{"formula": "Ca3Si2P4", "sg": "P21/c", "xc": "r2SCAN meta-GGA", "volume [Å³/atom]": 21.9}
{"formula": "Chevrel phase Mo6CaSe8", "xc": "r2SCAN meta-GGA", "formation energy [eV/atom]": -0.83}
{"formula": "FeCuPb2Ba2O6", "sg": "Pnc2", "xc": "r2SCAN+U", "bulk modulus [GPa]": 75}
{"formula": "Al2Co3Fe", "sg": "P4/mmm", "xc": "r2SCAN meta-GGA", "shear modulus [GPa]": 125, "Young's modulus [GPa]": 307}
{"formula": "YSrBaSbO6", "sg": "F-43m", "xc": "AFQMC on the volume (with the RPA's size correction)", "bulk modulus by AFQMC [GPa]": 144.4, "volume by AFQMC [Å³ per atom]": 14.58, "correction by AFQMC to the volume [%]": -0.6}
{"formula": "KCo2Se3", "sg": "P21/m", "xc": "r2SCAN meta-GGA", "density [g/cm³]": 4.95, "energy above competing phases [meV/atom]": 49, "cohesive energy [eV/atom]": 3.56}
{"formula": "Ga2Si2O7", "sg": "C2/c", "xc": "G0W0 with the Bethe-Salpeter equation (from r2SCAN)", "calculated optical gap by G0W0 and the Bethe-Salpeter equation [eV]": 6.71, "energy of the lowest direct exciton by G0W0 and the Bethe-Salpeter equation [eV]": 6.71, "calculated binding energy of the exciton that the optical gap counts [eV]": 0.59}
{"formula": "Bi6TeO12", "sg": "R-3", "xc": "r2SCAN+rVV10", "formation energy [eV/atom]": -1.34}
{"formula": "SnTl2Sb2Se6", "sg": "P-31m", "case": "non-spin-polarized", "xc": "r2SCAN+rVV10", "density [g/cm³]": 6.38, "cohesive energy [eV/atom]": 3.06, "states at Fermi level [per eV per atom]": 0.111}
{"formula": "CuZnW2O8", "sg": "P1", "xc": "r2SCAN+U", "calculated least direct gap [eV]": 1.27, "calculated band gap with spin-orbit coupling [eV]": 1.18}
{"formula": "gadolinium cuprate", "sg": "I4/mmm", "xc": "r2SCAN meta-GGA", "tensile strain at the peak stress [%]": 32, "ideal tensile strength along c [GPa]": 36.3}
{"formula": "alpha-Ga4GeO8", "sg": "C2/m", "xc": "G0W0 with spin-orbit coupling", "calculated band gap [eV]": 5.00}
{"formula": "CuPt-ordered AlGaAs2 (01-15)", "xc": "r2SCAN meta-GGA", "remark": "may be polar", "surface energy [J/m2]": 1.05}
{"formula": "V8Pt2O15", "sg": "C2/c", "xc": "r2SCAN+U", "density [g/cm³]": 6.48, "energy above competing phases [meV/atom]": 226}
{"formula": "Al2MgSiN4", "sg": "Pmn21", "xc": "r2SCAN meta-GGA", "density [g/cm³]": 3.21, "energy above competing phases [meV/atom]": 4, "cohesive energy [eV/atom]": 5.59}
{"formula": "BiAu5K12", "sg": "Immm", "xc": "r2SCAN meta-GGA", "formation energy [eV/atom]": -0.29}
{"formula": "CrTcOF5·4H2O", "sg": "P21", "xc": "r2SCAN+U+rVV10", "calculated least direct gap [eV]": 1.60}
{"formula": "delafossite CuYO2", "sg": "R-3m", "xc": "derived from the RPA on formation and cohesion (on r2SCAN's orbitals)", "formation energy per O atom by the RPA [eV]": -5.31}
{"formula": "cementite-type tricobalt carbide", "experimental value": "formation enthalpy 3.95 kcal/mol, or 0.0428 eV/atom (298 K)", "xc": "r2SCAN meta-GGA", "formation energy [eV/atom]": 0.23}
{"formula": "rock-salt zirconium monocarbide", "sg": "Fm-3m", "case": "neutral C-site vacancy (V_C)", "xc": "r2SCAN with the RPA's correction", "energy of a vacancy of the most electronegative element with the RPA's correction [eV]": 1.29}
{"formula": "rock-salt silicon monotelluride", "xc": "r2SCAN+rVV10", "magnetic moment [μB/atom]": 0.00}
{"formula": "SnCdSbP", "sg": "I212121", "xc": "r2SCAN+rVV10", "volume [Å³/atom]": 29.5}
{"formula": "Ir2LaGe2", "sg": "P4/nmm", "xc": "r2SCAN meta-GGA", "density [g/cm³]": 11.87, "energy above competing phases [meV/atom]": -62, "cohesive energy [eV/atom]": 6.06, "states at Fermi level [per eV per atom]": 0.52}
{"formula": "Al2Mg2BaN4", "sg": "Cm", "xc": "r2SCAN meta-GGA", "formation energy [eV/atom]": -1.20}
{"formula": "C14 Zn2Ti", "case": "non-spin-polarized", "xc": "r2SCAN meta-GGA", "bulk modulus [GPa]": 124}
{"formula": "chalcopyrite silver gallium telluride", "experimental value": "band gap 1.15 eV", "xc": "HSE06 hybrid DFT", "calculated least direct gap [eV]": 1.18}
{"formula": "InBi3S6", "sg": "P21/m", "xc": "rev-vdW-DF2", "formation energy [eV/atom]": -0.45}
{"formula": "MnLuGe2", "sg": "Pbam", "xc": "r2SCAN meta-GGA", "formation energy [eV/atom]": -0.55}
{"formula": "Fe3CoGa", "sg": "Cm", "xc": "r2SCAN+DMFT at 600 K with a fixed double counting", "magnetic ions' share of the states at the poorer edge of the gap by DMFT, taken as 0 if there is no gap or a wide band sets it [%]": 0.00, "mean lasting moment of the Fe atoms by DMFT [μB]": 1.81}
{"formula": "CuGdO2", "sg": "R-3m", "xc": "r2SCAN meta-GGA", "density [g/cm³]": 6.56, "energy above competing phases [meV/atom]": 22, "cohesive energy [eV/atom]": 5.90}
{"formula": "Ir2Ac", "sg": "Fd-3m", "xc": "r2SCAN meta-GGA", "shear modulus [GPa]": 61, "Young's modulus [GPa]": 163}
{"formula": "ScLiSi2O6", "sg": "C2/c", "xc": "r2SCAN meta-GGA", "density [g/cm³]": 3.07, "energy above competing phases [meV/atom]": -5, "cohesive energy [eV/atom]": 6.37}